Computed values

According to r2SCAN's bands fitted to HSE06's (with spin-orbit coupling), BaPTe3 (space group #14) (temperature: 900, bands: hse06, carriers: holes, doping: 19) has an Eg of the adopted band structure in HSE06 with spin-orbit interaction of 1.77 eV. At the vdW-DF3-opt2 level, HfSiTe3 (space group #148) shows a magnetization M of 0.0 μ_B/atom. According to DFT-r2SCAN, Hf2(CN2)N2 (space group #164) has a formation energy from the elements of -1.3 eV per atom. At the DFT-r2SCAN level, MgZr2B4C (space group #166) shows a bulk modulus B of 190 GPa. At the DFT-r2SCAN level, DyThNi4 (space group Pmmm) shows a bulk modulus B of 118 GPa. At the DFT-r2SCAN level, Ta8MoGa2Sn (space group #66) shows a formation energy from the elements of -0.1 eV per atom. According to DFT-r2SCAN, CaErSe2 (space group #123) has a crystallographic density Dx of 6.31 g/cm^3 and a density of states at the Fermi level of 0.286 per eV per atom. At the DFT-r2SCAN level, Co3ScO6 (space group #12) shows a modulus of rigidity of 105 GPa and an E of 262 GPa. According to DFT-HSE06, V3O7F (space group #59) has a volume of 13 Å^3/atom. At the DFT-r2SCAN level, SrGa2TiN4 (space group P3121) shows a volume of 13 Å^3/atom. According to r2SCAN+rVV10, Ga3AsSe2 (space group P3m1) has a magnetization M of 0.0 μ_B/atom. At the r2SCAN+rVV10 level, AgCuHgZnBr6 (space group #5) shows a modulus of rigidity of 5 GPa and an E of 14 GPa. According to TASK, GaS (space group #58) has a calculated offset of the lowest direct gap above the band gap from the TASK meta-GGA of 0.24 eV. At the Boltzmann transport at a constant relaxation time (r2SCAN's bands fitted to HSE06's, with spin-orbit coupling) level, AuSiAs (space group #148) (temperature: 600, bands: hse06, doping: 21) shows a thermopower at 600 K for electron doping of 10²¹ cm⁻³ within the constant scattering time approximation of -70 uV/K, an inertial (conductivity) effective mass at 10²¹ electrons/cm³ and 600 K of 0.60 m_0, an electron complexity factor at 600 K and n = 10²¹ cm⁻³ of 2.9, a maximum n-type power factor at 600 K (τ = 10 fs) of 33.0 μW/(cm K²), a peak thermoelectric power factor (PF) for electrons along the most favorable axis at 600 K with a constant relaxation time of 10 fs of 49.3 μW/(cm K²) and a thermoelectric power factor (PF) anisotropy ratio, best/worst axis, with electron doping optimized for the best axis (T = 600 K) of 2.0. According to DFT-r2SCAN, the (100) surface of La3Ga5O12 (space group Ia-3d) has a surface formation energy of 1.3 J/m2. At the HSE06+D3 level, RbCuCdTe2 (space group #62) shows a calculated minimum direct energy gap of 1.43 eV, a bandgap calculated with spin–orbit coupling (SOC) of 1.28 eV, a crystallographic density Dx of 6.16 g/cm^3 and a signed distance to the hull of all other phases (positive above) of 13 meV/atom. At the DFT-r2SCAN level, the La6BiSe7 (10-10) surface (space group #146) shows a surface formation energy of 0.6 J/m2. At the DFT-r2SCAN level, AcCu2Al3 (space group #191) shows a magnetization M of 0.0 μ_B/atom. When WN (P-6m2) is measured, the bulk modulus is 342 GPa (powder, hydrostatic volume compression). At the DFT-r2SCAN level, NbO-type WN shows a bulk modulus B of 374 GPa. According to PBEsol, with HSE06's band energies, HgCd2BeTe4 (space group #121) has an acoustic-phonon contribution to the hole resistivity, to the nearest 5% of 5 %, a hole transport relaxation time τh of 34 fs, a mobility of holes in the c direction for tetragonal, trigonal or hexagonal symmetry of 110 cm²/Vs, a mobility of holes along the most favourable axis, computed using full matrix elements of 110 cm²/Vs, an abs(S) at nh = 10¹⁸ cm⁻³ (same model) of 430 uV/K and a hole density-of-states effective mass (HSE06 bands) of 0.53 m_0. At the DFT-r2SCAN level, YHfONTe (space group #164) shows a crystallographic density Dx of 8.03 g/cm^3, a signed distance to the hull of all other phases (positive above) of 105 meV/atom and a cohesive energy (E_coh) of 6.45 eV per atom. At the DFT-HSE06 level, CaTiTeO6 (space group #149) shows a formation energy from the elements of -2.3 eV per atom. According to DFT-r2SCAN, Al2WSiON4 (space group #156) has a modulus of rigidity of 70 GPa and an E of 177 GPa. According to r2SCAN+rVV10, the AgMg2InSe4 (31-3) surface (space group #8) has a surface formation energy of 0.5 J/m2.